| Crystal | Symmetry | System | Functional | Remark | Calculated band gap [eV] | experiment |
|---|---|---|---|---|---|---|
| CuAgRhI$_6$ | R3, rhombohedral | - | HSE06+D3(BJ) | - | 0.00 | - |
| In2ZrTe3 | C2/m | - | HSEsol | - | 0.00 | - |
| Zr2InAl | I4/mmm | (100) surface, 4.3 Å film | optB88-vdW | - | 0.00 | - |
| CaNiPN | - | (100)-cut slab, about 7 Å thick (on the ordered crystal's own axes) | PBEsol | - | 0.00 | - |
| MgRhZn | - | (001) film, about 14 Å thick (on the ordered crystal's own axes), with Ag for the outermost Mg | HSE06 | - | 0.00 | - |
| InP (indium phosphide) | P4$_2$/mnm, tetragonal | - | HSE12s | - | 1.56 | InP (zincblende, F-43m): band gap = 1.34 eV (300 K) |
| ordered Cd$_2$Zr$_{0.5}$Ti$_{0.5}$O$_4$ | P222$_1$, orthorhombic | - | HSE06 | - | 3.33 | - |
| (100)-oriented IrCs<sub>2</sub>Cl<sub>4</sub>Br<sub>2</sub> surface | No. 139 | 3.7 Å slab | r2SCAN | - | 0.28 | - |
| Ti$_3$Se$_4$ | C2/m, monoclinic | (110)-oriented surface, 10.0 Å film | HSE06 | - | 0.00 | bulk Ti3Se4 (C2/m): band gap = 0 eV (metallic, no gap) |
| ScIn$_2$N$_3$ | P3m1, trigonal | (11-20)-oriented surface, 3.5 Å film | HSE06 | - | 2.25 | - |
| Zr$_3$PtPd$_2$Zn$_3$ | P-62m, hexagonal | (10-10)-oriented surface, 18.5 Å film | MGGAC | - | 0.00 | - |
| Na$_4$AgI$_5$ | R-3m, rhombohedral | (11-20)-oriented surface, 6.7 Å film | HSE12 | - | 3.62 | - |
| Sr$_3$PbTe$_4$ | P4/mmm, tetragonal | - | LDA | - | 1.33 | - |
| Nb$_3$VTe$_8$ | R-3m, rhombohedral | 2D sheet, 3 layers | HSE06+D3(BJ) | not the ground state | 0.00 | - |
| ordered InP$_{0.5}$As$_{0.25}$Sb$_{0.25}$ | P3m1, trigonal | (11-20)-oriented surface, 6.4 Å film | HSE06 | - | 1.49 | - |
| V$_2$PdAgS$_4$ | P-3m1, trigonal | (11-20)-oriented surface, 4.7 Å film | HSE06 | - | 0.00 | - |
| HfNbMn2 | P4/mmm | (110) surface, 6.5 Å film | HSE06 | - | 0.00 | - |
| Sc4Pd2NiZn | R-3m | (11-20) surface, 9.2 Å film | HSE03 | - | 0.00 | - |
| Ti$_5$Ir$_6$Zn | Immm, orthorhombic | (001)-oriented surface, 12.3 Å film | HSE12s | - | 0.00 | - |
| Cs2Ga3 | I4/mmm | (101) surface, 5.8 Å film | BLYP | doubtful | 0.56 | - |
| ordered In$_{0.6}$Al$_{0.4}$P$_{0.8}$As$_{0.2}$ | Imm2, orthorhombic | (010)-oriented surface, 6.1 Å film | HISS | - | 1.02 | - |
| CsHgBrI$_2$ | P2$_1$/m, monoclinic | (010)-oriented surface, 10.1 Å film | HSE06 | - | 3.26 | - |
| Ca$_2$LaAu$_2$ | - | (101)-cut slab, about 8 Å thick (on the ordered crystal's own axes), with Ba for the outermost Ca | HSE06 | - | 0.00 | - |
| Ni$_2$Ga$_2$Al | - | (11-20)-cut slab, about 8 Å thick (on the ordered crystal's own axes), with In for the outermost Al | HISS | - | 0.00 | - |
| BaSr$_2$Pd | Cmcm, orthorhombic | (001)-oriented surface, 5.2 Å film | HSE12s | - | 0.00 | - |
| AuGa$_2$ | Fm-3m, cubic | - | r²SCAN+rVV10 | - | 0.00 | band gap = 0 eV (CaF2 type, a metal, no gap) |
| Pt6GaAl | P4/mmm | - | r2SCAN | - | 0.00 | - |
| Rh$_2$ZnGe | Fm-3m, cubic | - | HSE06 | - | 0.00 | - |
| BiVO4 | Pbcn | - | M06-SX | - | 4.40 | - |
| MgLa$_3$Al$_2$ | P4/mmm, tetragonal | (110)-oriented surface, 10.6 Å film | HSE06 | - | 0.00 | - |
| Ag$_2$Al | P4/nmm, tetragonal | (101)-oriented surface, 11.1 Å film | HSE06 | - | 0.00 | - |
| Mg$_2$C (dimagnesium carbide) | P-3m1, trigonal | - | HSE06 | - | 0.00 | - |